First-principles data

Compound; Space group; System; Theory; Remark; Result; experiment
orthorhombic ZrMoSi; Pnma, No. 62; (101) facet; LDA; -; γ_surf 2.55 J m⁻²; -
K4ZnAs2; R-3m; -; r2SCAN+rVV10; -; volume 35.6 A^3/atom; volume = 36.67 Å³/atom (293 K, diffraction)
triclinic La7LuAg8O16; P-1, No. 2; -; r2SCANh; -; volume 18.9 A^3/atom; -
rhombohedral HgAl4P4Se; R3m, No. 160; -; HSE06; -; calculated Eg 1.80 eV; -
tetragonal Cd4Te2SeS; I-42m, No. 121; sodium in an interstitial position; the study of a defect (r2SCAN+rVV10, against HSE06's band edges); -; "defect formation energy (DFE) with EF at the center of the band gap, under defect-favoring growth conditions -0.09 eV; formation energy of the interstitial with the Fermi level at midgap, referenced to the pure element -1.36 eV"; -
α-MnMoO4; -; u: Mn 0.1; r2SCAN+U with 0.1 eV on Mn; -; "oxygen evolution overpotential η 0.72 V; reaction free energy of the OH* → O* step 1.95 eV; ΔG_OH* 1.00 eV"; -
cubic In3Ga5O12; Ia-3d, No. 230; -; HSE06+D3; -; net magnetization 0.00 μB/atom; -
monoclinic TiGa15Bi8P8; C2, No. 5; -; r2SCAN+rVV10; -; enthalpy of formation -0.18 eV/atom; -
Heusler Ni2HfAl; Fm-3m, No. 225; -; r2SCAN; -; bulk modulus B 174 GPa; -
orthorhombic CdAsP; I2_12_12_1, No. 24; -; the study of doping limits (r2SCAN+rVV10, against HSE06's band edges); -; "depth of the n-type pinning level below the bottom of the conduction band -0.39 eV; p-type doping limit relative to the valence band maximum 0.05 eV; lower of the n-type and p-type doping limits -0.39 eV"; -
rhombohedral CaGdO2; R-3m, No. 166; (10-17) facet; r2SCAN; -; WF 3.06 eV; -
double perovskite La2FeCrO6; P2_1/c, No. 14; -; r2SCAN+U; -; net magnetization 0.00 μB/atom; -
orthorhombic Ba3AlSb3; Cmce, No. 64; -; G0W0@r2SCAN (with r2SCAN's spin-orbit coupling added); -; "calculated direct bandgap Eg,dir (G0W0 with SOC) 1.08 eV; calculated ΔEg (direct minus fundamental, SOC-corrected G0W0) 0.00 eV"; -
monoclinic Cd2ZnTe3; Cc, No. 9; -; r2SCAN+rVV10; -; "ρ 5.76 g/cm^3; signed distance to the hull of all other phases (positive above) 4 meV per atom; energy of cohesion 2.48 eV/atom"; -
orthorhombic TbCoGe; Pnma, No. 62; -; r2SCAN; -; enthalpy of formation -0.64 eV/atom; -
Hg2TeBr3; P21/c; -; r2SCAN+D4; -; net magnetization 0.00 μB/atom; -
Y3RuO7; C2221; (011) surface; r2SCAN; -; ionization potential 5.53 eV; -
monoclinic CuNb2Te4; Pm, No. 6; -; r2SCAN+rVV10; -; "ρ 7.36 g/cm^3; signed distance to the hull of all other phases (positive above) 18 meV per atom; energy of cohesion 4.41 eV/atom; electronic DOS g(EF) 0.43 per eV per atom"; -
tetragonal BaGe2P2; P4_2mc, No. 105; (101) facet; r2SCAN+rVV10; may be polar; γ_surf 0.85 J m⁻²; -
M'-type YTaO4; -; -; r2SCAN; -; r2SCAN-calculated ε_inf 4.30; -
YNiCu; Cmcm; (010) surface, no spin; r2SCAN; -; WF 2.52 eV; -
monoclinic Sr3CaTi4O12; Pm, No. 6; -; r2SCAN; -; volume 11.8 A^3/atom; -
orthorhombic ZnNiPt2O6; Cmmm, No. 65; -; r2SCAN; -; "ρ 9.57 g/cm^3; signed distance to the hull of all other phases (positive above) -4 meV per atom; energy of cohesion 4.42 eV/atom"; -
rhombohedral Na8ZrO6; R-3, No. 148; -; r2SCAN; -; "ρ 3.22 g/cm^3; signed distance to the hull of all other phases (positive above) 51 meV per atom; energy of cohesion 3.98 eV/atom"; -